Experimentally, BaRuO3 (R-3m) has a volume of 13.78 Å³/atom (diffraction). We ran DFT (PBEsol) on cubic perovskite BaRuO3 and found that its cell volume per atom is 12.7 Å³/atom.
We ran DFT (PBE) on Ag3Cu3SnBi in Pmm2 and found that its cell volume per atom is 18.2 Å³/atom.
When BaMn2As4 in Fddd is calculated with DFT (PBE), the cell volume per atom is 22.2 Å³/atom.
We ran DFT (PBE) on Pr6MnPt7Cd16 in Fm-3m and found that its cell volume per atom is 21.9 Å³/atom.
When InAl3O6 in R-3 is calculated with MACE-MPA-0 (machine-learned potential), the cell volume per atom is 9.8 Å³/atom.
We ran EAM (force field) on Co2Ni2Cu in R3m ((0001)-plane biaxial strain: +1.5%) and found that its cell volume per atom is 11.4 Å³/atom.
When NbTiO4 in I-4m2 is calculated with DFT (r2SCAN), the cell volume per atom is 12.4 Å³/atom.
Experiment gives Co (Fm-3m) a volume of 11.17 Å³/atom (diffraction). When face-centered cubic Co is calculated with DFT (PBEsol), the cell volume per atom is 10.4 Å³/atom.